[HSE06] BaIn2Te4 (Cccm): calculated band gap = 1.73 eV
[r2SCAN] NpPtGa5 (P4/mmm): net magnetic moment = 0.00 μB/atom
[r²SCAN+rVV10] tetragonal Li-Mn-Ag-Bi compound Li3Mn4AgBi4 (P-4m2, tetragonal): volume = 23.1 Å³/atom
[HSE06] rhombohedral CaLu2O4 (calcium lutetium oxide) (R-3m, rhombohedral): calculated least direct gap = 5.64 eV
[r2SCAN] orthorhombic BaLu2S4 (barium lutetium sulfide) (Cmcm, orthorhombic): volume = 24.7 Å³/atom; vs experimental value: BaLu2S4 (Pnma): volume 24.44 Å³/atom (293 K, diffraction)
[an optimally tuned hybrid with spin-orbit coupling] rhombohedral LuBr3 (lutetium bromide) (R-3, rhombohedral): calculated band gap = 6.50 eV
[r2SCAN] tetragonal Ta3Co5B2 (tantalum cobalt boride) (P4/mbm, tetragonal): volume = 11.5 Å³/atom
[r2SCAN] orthorhombic Ca-Ga-Sn compound Ca3Ga2Sn2 (Immm, orthorhombic): density = 4.32 g/cm³, energy above competing phases = 10 meV/atom, cohesive energy = 3.31 eV/atom, states at Fermi level = 0.25 per eV per atom
[HSE06] LiVN2 (Pna21): calculated band gap = 2.28 eV
[r²SCAN0] cubic RbCaAlF6 (rubidium calcium aluminum fluoride) (F-43m, cubic): volume = 14.9 Å³/atom
[r²SCAN+rVV10] orthorhombic K2CoMn2S4 (potassium cobalt manganese sulfide) (C222, orthorhombic): density = 3.12 g/cm³, cohesive energy = 4.02 eV/atom
[r2SCAN] Cs2ZnCoO4 (Cmc21): net magnetic moment = 0.00 μB/atom
[r²SCAN+rVV10] cubic Rb3ScBr6 (rubidium scandium bromide) (Fm-3m, cubic): formation energy = -1.94 eV/atom
[PBE] CsFe2As2 (I4/mmm): largest atomic moment = 2.15 μB, magnetisation = 0.00 T, size of the spin polarisation at Fermi level = 0.0 %, lead of parallel spins over the best other order = -59 meV per magnetic atom
[GW (G0W0 from r²SCAN)] monoclinic MgH2F4 (P2_1/c, monoclinic), start: r²SCAN: calculated band gap = 13.28 eV
[r2SCAN] tetragonal VMnSb (vanadium manganese antimonide) (P4/nmm, tetragonal): volume = 17.6 Å³/atom
[r2SCAN] cubic MgCu3H (magnesium copper hydride) (Pm-3m, cubic): volume = 10.9 Å³/atom
[r²SCAN+rVV10] tetragonal Mn2Rh3Ge (manganese rhodium germanide) (I4/mmm, tetragonal): volume = 13.7 Å³/atom
[r2SCAN] orthorhombic Zr2FeSb2 (zirconium iron antimonide) (Pmc2_1, orthorhombic): formation energy = -0.58 eV/atom
[r2SCAN] tetragonal Co-Ni-Be compound Co2NiBe5 (P4/mmm, tetragonal): density = 5.48 g/cm³, energy above competing phases = 46 meV/atom, cohesive energy = 4.38 eV/atom, states at Fermi level = 0.38 per eV per atom
[r²SCAN+rVV10] tetragonal Rb-Mg-Bi compound RbMgBi (P4/nmm, tetragonal): shear modulus = 12.8 GPa, Young's modulus = 32.3 GPa
[PBE] tetragonal Rh-Sn compound Rh3Sn (I4/mmm, tetragonal): density = 11.47 g/cm³, energy above competing phases = -4 meV/atom, cohesive energy = 5.35 eV/atom, states at Fermi level = 0.77 per eV per atom
[r²SCAN+U+rVV10] Al2VO3(OH)3 (P212121): formation energy = -2.36 eV/atom
[r2SCAN] Mn3CAs (P-4m2): net magnetic moment = 0.00 μB/atom